First-principles data

PBEsol gives Co5Cu7 (space group Cmmm) a volume of 10.9 Å³ per atom.

PET-MAD-S 1.6 (machine-learned potential) gives vanadium tungsten germanide (VWGe₄) (space group #12) (-1.6% biaxial strain in the (100) plane) a volume of 14.3 Å³ per atom.

rVV10 gives C₃₀H₃₆Br₂N₂O₄ (space group #2) (at 1.5 GPa) (remark: doubtful: the cell isn't fully relaxed) a volume of 8.4 Å³ per atom. When C30H36Br2N2O4 (P-1) at ambient pressure is measured, the volume is 9.52 Å³/atom (153 K, diffraction).

PBEsol+D3(BJ) gives CIN (space group #59) (at 1.5 GPa) a volume of 21.3 Å³ per atom.

r²SCAN+D3(BJ) gives C₆H₁₆Al₂Cl₄N₂ (space group #2) (at 1 GPa) a volume of 10.4 Å³ per atom.

CHGNet 0.3.0 (machine-learned potential) gives Ti₂Zr₂CN₃ (space group #160) (-1.2% uniaxial strain along [0001]) a volume of 11.1 Å³ per atom.

PBEsol predicts that Ti₅Ni₆Al intermetallic (space group #71) has a volume of 12.9 Å³ per atom.

N12 gives strontium oxide (SrO) (space group #194) a volume of 19.9 Å³ per atom. Experimentally, SrO (Fm-3m) has a volume of 17.18 Å³/atom (diffraction).

r2SCAN gives Hg₃Be₃SeTe₅ (space group #156) (+1% uniaxial strain along [0001]) a volume of 27.9 Å³ per atom.

rev-vdW-DF2 gives BiCl5 (space group P63/mmc) a volume of 31.8 Å³ per atom.

PBEsol predicts that Rh₄NiPtAl₆ intermetallic (space group #123) has a volume of 13.1 Å³ per atom.

SevenNet-l3i5+D3(BJ) (machine-learned potential) predicts that Ga₂ZnGeO₆ (space group #146) has a volume of 10.0 Å³ per atom.

rev-vdW-DF2 gives ordered GaSe₀.₅S₀.₅ (space group #8) (-1% uniaxial strain along [100]) (remark: doubtful: it relaxed to a cell whose proportions differ from the given one's by over 8%) a volume of 23.3 Å³ per atom.

r2SCAN predicts that V5MnSi2 (space group P-4m2) has a volume of 12.3 Å³ per atom.

MACE-MPA-0 (machine-learned potential) predicts that CuSc₆TeSe (space group #189) has a volume of 21.0 Å³ per atom.

r2SCAN predicts that TaWCo₂ intermetallic (space group #11) has a volume of 13.5 Å³ per atom.